compound & space group & system & observed & method & energy of formation [eV per atom] \\
\hline
NaPmO2 (sodium promethium oxide) & R-3m, #166 & - & - & r²SCAN & -2.87 \\
TaNb2C2 (tantalum niobium carbide) & P-3m1, #164 & spin-unpolarized & - & r²SCAN & -0.59 \\
CuHfO3 (copper hafnium oxide) & Pc, #7 & - & - & r²SCAN & -2.52 \\
Nb7C2 (niobium carbide) & C2/m, #12 & spin-unpolarized & - & r²SCAN & -0.35 \\
Ti4C (titanium carbide) & Cmce, #64 & - & - & r²SCAN & -0.37 \\
MgSc2ZrSe6 (magnesium scandium zirconium selenide) & C2, #5 & spin-unpolarized & - & r²SCAN+rVV10 & -1.69 \\
ReW2CrSrNa3O12 & P2/c, #13 & - & - & r²SCAN+U & -2.32 \\
GeTa2O7 & P21/c, #14 & - & - & r²SCAN+rVV10 & -2.67 \\
Si2Se3 & P1, #1 & - & - & r²SCAN+rVV10 & -0.44 \\
Mo3S7 (molybdenum sulfide) & P-1, #2 & - & - & r²SCAN+rVV10 & -0.88 \\
CaSc5Mn3 intermetallic & P21/m, #11 & - & - & r²SCAN & 0.00 \\
Be9BO9N & Pmm2 & - & - & r²SCAN & -2.75 \\
BaSrY2S5 (barium strontium yttrium sulfide) & Pnma, #62 & - & - & r²SCAN & -2.42 \\
famatinite (Cu3SbS4) & - & - & formation enthalpy = -248 kJ/mol (powder, 298 K, EMF) & r²SCAN+rVV10 & -0.31 \\
MgHfZn2 intermetallic & I4/mmm, #139 & - & - & r²SCAN & -0.20 \\
CrSeI & P3m1 & - & - & r²SCAN+rVV10 & -0.70 \\
La2NbO4 & P4/mmm & - & - & r²SCAN & -3.16 \\
Y2Cr3Sn5 & P4/mmm & - & - & r²SCAN & -0.09 \\
TaNb2Se5 (tantalum niobium selenide) & P21/m, #11 & - & - & r²SCAN+rVV10 & -1.01 \\
PtTiO4 (platinum titanium oxide) & P21/c, #14 & spin-unpolarized & - & r²SCAN & -1.97 \\
Zr2P4O11F6 & P21/m, #11 & - & - & r²SCAN+rVV10 & -2.98 \\
ThFeSi3 (thorium iron silicide) & I4mm, #107 & - & - & r²SCAN & -0.52 \\
LaBiZnO4 & P21/c & - & - & r²SCAN+rVV10 & -2.26 \\
VMnLi2O4F & Pnma, #62 & - & - & r²SCAN+U & -2.52 \\